First-principles data

According to DFT (PBEsol), NbW (R-3m) has a formation energy from the elements of 0.4 eV per atom. At the AM05 level, Sr2ZrSnO6 (P4/m) (under biaxial strain of +2% in the (001) plane, other dimensions fixed) shows a directional harmonic mean hole mass ⟨1/mh*⟩⁻¹ of 1.171 mₑ. At the DFT (PBE) level, ZrSiO4 (P-421m) shows an atomic volume of 10 Å³ per atom. As measured, ZrSiO4 (I41/amd) has a volume of 10.95 Å³/atom (diffraction). According to rSCAN, Ta3SbSe16I2 (F222) (remark: doubtful: it includes the strain energy of another functional's geometry) has a formation energy from the elements of -0.4 eV per atom. At the rev-vdW-DF2 level, In3B5N8 (Pmm2) (at 1 GPa) shows a calculated energy gap of 0.0 eV. According to DFT-LDA, 2H delafossite AgInO2 ((0001) biaxial strain, ε = -2%) (remark: doubtful: the differences between the cells may be largely numerical noise or rounding) has an effective mass of electrons of 0.29 mₑ. According to DFT (PBE), Y3LuO6 (R3) ((0001) biaxial strain, ε = +3.6%) has an effective mass of electrons of 0.48 mₑ. According to PET-OMAD-S+D3(BJ) (machine-learned potential), MgCdPI (P3m1) (-0.5% biaxial strain in the (0001) plane) has an elastic strain energy of 0.489 meV atom⁻¹ and a half-trace of the in-plane stress tensor (compression negative) of -0.550 GPa. At the PET-OMat-S (machine-learned potential) level, Sn5Si3C4 (Pm) shows a bulk modulus K of 86 GPa. At the DFT (PBE) level, CoIr2NiSi4 (Pm) ((001) biaxial strain, ε = -1.5%) shows a first-shell Si bond distance (max.) of 2.724 Å and a (001) out-of-plane strain of 1.369 %. According to DFT (PBE), Bi2YScO6 (P3m1) has a formation energy from the elements of -2.2 eV per atom. According to DFT (PBE), Mg5In (P-62m) (under biaxial strain of +2.4% in the (0001) plane, other dimensions fixed) has a half-trace of the in-plane stress tensor (compression negative) of 1.859 GPa.